Computed values

Q: What does PW91 give for LuNi2 Laves phase (Fd-3m) (+1.6% [001] uniaxial strain, lateral dimensions fixed)?
A: The DOS near EF (about ±0.2 eV) is 0.693 states/eV per atom.

Task: estimate the PBE+rVV10L result for a two-dimensional (2D) nanosheet of Ta2SiSe2 (with the lattice vectors of Ta2SiS2).
Answer: WF 4.70 eV

Q: What does SevenNet-0 (machine-learned potential) give for KTiSSe (Pmm2) (remark: without LO-TO splitting)?
A: The top zone-centre optical mode is 300 1/cm.

Q: What does rev-vdW-DF2 give for Ge2SbGaTe5 (P3m1) (-1% (0001) biaxial strain)?
A: The calculated band gap is 0.00 eV.

Task: estimate the PBE+D3(BJ) result for Sn2S3Se (P3m1) (under 1.5 GPa pressure) (remark: doubtful).
Answer: static εr 17.4

Task: estimate the DFT (PBEsol) result for Hf2N (P4_2/mnm) (+2.25% (001) biaxial strain).
Answer: DOS near EF (about ±0.2 eV) 0.418 states/eV per atom and mean biaxial stress (tension positive) 9.026 GPa

Q: What does r2SCAN meta-GGA give for YAlO3 (R-3c) (+2.25% (0001) biaxial strain)?
A: The lowest optical phonon frequency at Γ (imaginary shown as negative) is 73.65 1/cm.

Q: What does MACE-MPA-0 (machine-learned potential) give for LiYCu4 (F-43m) (-2.25% uniaxial strain along [110])?
A: The energy difference ΔE with respect to the unstrained lattice is 2.218 meV/atom and the axial stress under uniaxial loading (tensile positive) is -2.067 GPa.

Experimentally, CeO2 (Fm-3m) has an electronic permittivity of 5.31 (single crystal, transmissivity and reflectivity).
Q: What does DFT (PBEsol) give for ceria (CeO2)?
A: The lowest optical phonon frequency at Γ (imaginary shown as negative) is 276.5 1/cm and the average electronic part of the relative permittivity is 7.768.

Task: estimate the DFT (PBE) result for Hf3ZrTiN5 (Imm2).
Answer: maximum first-shell bond length around titanium 2.251 Å

Task: estimate the DFT (PBEsol) result for Cd4STe3 (Pmm2).
Answer: polycrystalline shear modulus in the Voigt-Reuss-Hill approximation 14.78 GPa, Young's modulus (Voigt–Reuss–Hill average) 40.00 GPa, VRH Poisson's ratio 0.353, polycrystalline longitudinal elastic wave velocity vl 3.383 km/s and polycrystalline transverse sound velocity 1.614 km/s

Task: estimate the HSE06@PBE result for SnGe2Si3N8 (Pm).
Answer: calculated band gap 3.73 eV

Task: estimate the DFT (PBEsol) result for NaLaHf2O6 (Fm-3m).
Answer: calculated band gap 2.98 eV

Task: estimate the BLYP result for TiV2NbO8 (Cmm2).
Answer: DOS near EF (about ±0.4 eV) 0.366 states/eV per atom, degree of spin polarisation around EF 90.59 % and largest local magnetic moment (spin contribution) 1.366 μB

In experiments on MgS (Fm-3m) at ambient pressure, the refractive index is 2.271 (at 589 nm, 298 K). In experiments on MgS (rock-salt, Fm-3m) at ambient pressure, the electronic permittivity is 5.11.
Task: estimate the DFT (PBEsol) result for MgS (P63mc) (at 6 GPa).
Answer: lowest optical phonon frequency at Γ (imaginary shown as negative) 25.79 1/cm, average electronic part of the relative permittivity 4.152, long-wavelength refractive index n∞ averaged over polarisation directions 2.038 and Δn (ne − no) 0.008

Task: estimate the GLLB-SC result for a two-dimensional (2D) nanosheet of Bi2S3 (+6% uniaxial strain along the shortest lattice vector, other dimensions fixed).
Answer: calculated direct band gap 2.232 eV

Q: What does SevenNet-l3i5+D3(BJ) (machine-learned potential) give for Ba3HfTi2O9 (P4mm) (-2.4% (001) biaxial strain) (remark: doubtful)?
A: The energy difference ΔE with respect to the unstrained lattice is 14.47 meV/atom and the mean biaxial stress (tension positive) is -6.715 GPa.

Q: What does DFT (PBE) give for CoSi2 (Fm-3m) (with the lattice vectors of RuSi2)?
A: The DOS near EF (about ±0.2 eV) is 0.508 states/eV per atom, the mean carrier speed at the Fermi energy is 5.656 10⁵ m/s and the largest local magnetic moment (spin contribution) is 0.000 μB.

Task: estimate the MACE-MPA-0 (machine-learned potential) result for Fe3Co2Ni (Cmmm) (+0.75% biaxial strain in the (010) plane).
Answer: volume per atom 11.8 Å^3/atom

Q: What does r2SCAN meta-GGA give for Ga2ScBN4 (Pm)?
A: The me* is 0.28 m_0.

Task: estimate the r2SCAN meta-GGA result for Ge3SiC2 (P3m1).
Answer: E_form 1.25 eV/atom

Q: What does HSE06@PBE give for Rb2Hf2O5 (P4/mmm)?
A: The calculated direct band gap is 3.546 eV.

Q: What does r2SCAN meta-GGA give for a sheet of ZrSSe?
A: The lattice parameter a is 3.750 Å, the average nearest-neighbor distance is 2.612 Å, the thickness t measured between outermost atomic centres is 2.994 Å, the smallest first-neighbour distance of zirconium is 2.567 Å and the maximum first-shell bond length around zirconium is 2.700 Å.

Task: estimate the DFT-LDA result for MgZnF4 (I41/amd).
Answer: calculated direct band gap 4.765 eV

Task: estimate the DFT-LDA result for WSbBr (P-6m2) (remark: doubtful: it includes the strain energy of another functional's geometry).
Answer: E_form 0.21 eV/atom

Task: estimate the DFT (PBEsol) result for Ni6AuHg (P-6m2) (+2.25% (11-20) biaxial strain, out-of-plane dimension fixed).
Answer: DOS near EF (about ±0.2 eV) 1.448 states/eV per atom, degree of spin polarisation around EF -68.01 %, largest local magnetic moment (spin contribution) 0.465 μB and mean biaxial stress (tension positive) 8.419 GPa

Task: estimate the DFT (PBE) result for YScGaN3 (P3m1).
Answer: calculated band gap 0.80 eV

Q: What does PBEsol+D3(BJ) give for alpha-AuO2F6 (-3% [100] uniaxial strain, lateral dimensions fixed) (remark: doubtful: the average over energy may be far from the value at the Fermi level itself, and can even change the other way)?
A: The DOS near EF (about ±0.2 eV) is 0.883 states/eV per atom.

Q: What does DFT (PBE) give for Ba2SrTi3O9 (P3m1)?
A: The harmonic average of the effective mass of holes over crystal directions is 1.419 m_0.

Q: What does DFT (PBEsol) give for scheelite-type YAsO4 (I4_1/a)?
A: The lowest optical phonon frequency at Γ (imaginary shown as negative) is 148.9 1/cm, the average electronic part of the relative permittivity is 4.080, the long-wavelength refractive index n∞ averaged over polarisation directions is 2.020 and the Δn (ne − no) is -0.043.

Task: estimate the DFT (PBE) result for CdPbBi2 (P-4m2) (remark: without LO-TO splitting).
Answer: top zone-centre optical mode 90 1/cm

Q: What does SevenNet-0 (machine-learned potential) give for CoAl2 (P-3m1)?
A: The lowest optical phonon frequency at Γ (imaginary shown as negative) is 186.7 1/cm.